DFT results

At the r2SCAN+U level, BaMn2O8 (barium manganese oxide) (space group Fddd, orthorhombic) shows a formation energy of -1.47 eV/atom.
According to DFT (r2SCAN), intermetallic Zr2RuCd (space group P4/mmm, tetragonal) has a formation energy of -0.37 eV/atom.
At the DFT (r2SCAN) level, Ce4B2Cl5 (space group Immm, orthorhombic) shows a formation energy of -1.77 eV/atom.
At the DFT (r2SCAN) level, intermetallic Na2Pd2Sn (space group R-3m, rhombohedral) shows a formation energy of -0.35 eV/atom.
At the DFT (r2SCAN) level, MgZr2 (space group I4/mmm) shows a formation energy of 0.00 eV/atom.
At the DFT (r2SCAN) level, Ca2Ti5O12 (calcium titanium oxide) (space group P-1, triclinic) shows a formation energy of -3.35 eV/atom.
At the r2SCAN+rVV10 level, OsOCl2 (space group Immm) shows a formation energy of -0.89 eV/atom.
At the r2SCAN+rVV10 level, Cs5CrP2H2 (space group P42/m, tetragonal) shows a formation energy of -0.33 eV/atom.
According to DFT (r2SCAN), ZrB2 (zirconium diboride) (space group Pm-3m, cubic) has a formation energy of 0.08 eV/atom. In the lab, ZrB2 (P6/mmm) shows a formation enthalpy of -310 kJ/mol (298 K, vapour pressure).
According to r2SCAN+rVV10, FeVO3 (iron vanadium oxide) (space group R3c, rhombohedral) has a formation energy of -2.22 eV/atom.
At the r2SCANh level, CaCdO2 (calcium cadmium oxide) (space group P63/mmc, hexagonal) shows a formation energy of -2.17 eV/atom.
At the r2SCAN+D4 level, Si3H3OBr7·H2O (space group P1, triclinic) shows a formation energy of -0.87 eV/atom.